DFT results

Al3In2GaN6 in P1 was studied in PW91 (remark: doubtful: it includes the strain energy of another functional's geometry), where its formation energy referenced to the Cm phases of AlGaN2 and AlInN2 equals -6.107 meV/atom. Within PBEsol, TiNb3Li4 in Im-3m is found to have a theoretical density of 4.962 g/cm³, an avg. NN distance rNN of 2.680 angstrom, a unit-cell parameter a of 6.190 angstrom, a mean Nb–neighbor distance (8 nearest neighbors) of 2.680 angstrom and a mean Ti–neighbor distance (8 nearest neighbors) of 2.680 angstrom. Within HSE06+D4, SrCaSbI in P4/mmm is found to have a calculated minimum direct band gap of 0.229 eV. Within LDA, the (11-20) surface of TiWCN in P3m1 (4.3 Å film) is found to have a density of states N(E) averaged over approximately EF ± 0.2 eV of 0.647 states/eV per atom. Within HSE06@PBE, a freestanding sheet of α-germanium selenide (3-layer) is found to have a calculated minimum direct band gap of 1.434 eV. As measured, GeSe (Pnma) has a smallest direct gap of 1.52 eV (nanostructure, 4 layers, diffuse reflectance). Within WC, a film, in (010) orientation, of InSn (parent-cubic {110} orientation, thickness of about 10 Å, with replacement of the outermost indium by cadmium) is found to have an electron work function of 3.90 eV. Within LDA, a neutral Cu vacancy defect (Vac_Cu) in LiYCu4 in F-43m (24 atoms per supercell) is found to have a density of states N(E) averaged over approximately EF ± 0.4 eV of 0.514 states/eV per atom. Hf3SnSi2Ge2O16 in Pmm2 was studied in mBJ, where its hole effective mass (harmonic mean over directions) equals 1.957 mₑ. Within AM05, neutral Si on the Ge site (Si_Ge) (site 6 of 6) in SnSi5Ge6 in Pm (24-atom supercell, referenced to the pure elements) (remark: doubtful: it includes the strain energy of another functional's geometry) is found to have a formation energy of -0.03 eV. Within PET-MAD-S 1.6+D3(BJ) (machine-learned potential), InGaAsSb in R3m is found to have a ΔEf of -0.30 eV atom⁻¹. Within r2SCAN, Ta2W2CN3 in P3m1 (remark: doubtful: it includes the strain energy of another functional's geometry) is found to have a ΔEf of -0.71 eV atom⁻¹. TaSn2S6 in P-3m1 was studied in PBE+D3(BJ), where its unit-cell parameter a equals 3.557 angstrom and its c equals 17.40 angstrom. The (11-20) surface of MgZnO2 in P3m1 (9.9 Å film) was studied in PBE, where its EA equals 3.73 eV. A freestanding sheet of Nb2TaMoS4Se4 was studied in PBE+SOC, where its electron work function equals 5.67 eV. A freestanding sheet of SnBiSbTe4 was studied in PBE, where its EA equals 4.38 eV. A neutral Pb vacancy (8-fold site) in Pb3ZrTi2O9 in Pm (30-atom cell, from the pure elements) was studied in vdW-DF-cx, where its formation energy equals 4.56 eV. Within PBEsol, the Pb2SSe (110) surface in P4mm (film 9.2 angstroms in thickness) is found to have a surface energy γ of 0.30 J/m². Within PBEsol, the (001) surface of CsReN2F2 in C2/c (9.2 Å film) is found to have a calculated energy band gap of 1.63 eV. Within HSE06@PBE, a freestanding sheet of PbSnO2 in P4mm (3-layer) (remark: doubtful) is found to have an ionization energy of 6.00 eV. Within LDA, the (11-20) surface of WC-type MoN in P-6m2 (5.7 Å film) (remark: doubtful: it includes the strain energy of another functional's geometry) is found to have a surface energy γ of 2.39 J/m². the InGaAlAs3 (010) surface in Imm2 (film 6.2 angstroms in thickness) was studied in r2SCAN, where its surface energy γ equals 0.75 J/m². The (100) surface of Ca4P2O in I4/mmm (11.3 Å film) was studied in PBE, where its ionization energy equals 2.93 eV. Within PBEsol, a neutral Si vacancy defect (Vac_Si) in α-cristobalite silica in P41212 (24-atom host supercell, O-rich regime) is found to have a formation energy of 7.39 eV. A substitutional Pt impurity at the Cu site (Pt_Cu) in θ-CuGa2 in P4/mmm (-0.75% equibiaxial strain parallel to (001), Pt doping level 25%) was studied in WC, where its density of states N(E) averaged over approximately EF ± 0.4 eV equals 0.269 states/eV per atom. Within PET-MAD-S 1.6+D3(BJ) (machine-learned potential), a freestanding sheet of W2MoTe2S2Se2 is found to have a ΔE_mix vs. isostructural 2D W2MoS4Se2 and 2D W2MoTe4Se2 of 1.626 meV/atom. Within HSE06, neutral Si on the Ti site (Si_Ti) in titanium orthosilicate in F-43m (24 atoms per supercell) is found to have a calculated largest gap near EF of 5.345 eV and a calculated HOMO-LUMO energy gap ΔEHL of 5.345 eV. Within optB88-vdW, the (10-10) surface of hcp Ru in P63/mmc (9.3 Å film) is found to have an electron work function of 5.11 eV. As measured, it has a work function of 4.6 eV (single crystal, (10-10) face, recommended from several methods). Co3Cu in Pm-3m was studied in TPSS, where its density of states N(E) averaged over approximately EF ± 0.4 eV equals 0.995 states/eV per atom, its spin polarization ratio near the Fermi energy equals -71.96 % and its maximum local spin moment equals 1.732 Bohr magnetons. Within PBE, L12 NbRu3 in Pm-3m is found to have a unit-cell parameter a of 3.893 angstrom, a theoretical density of 11.15 g/cm³, an avg. NN distance rNN of 2.752 angstrom and a minimum interatomic distance of 2.752 angstrom. Within SevenNet-0 (machine-learned potential), HfNF in Pmn21 is found to have a mean atomic volume of 13.9 Å³/atom. Within HSE06, CsGaS2-mC16 is found to have a calculated energy band gap of 4.12 eV. Within LDA, Sc6VTe2 in P-62m is found to have a ΔEf of -0.59 eV atom⁻¹.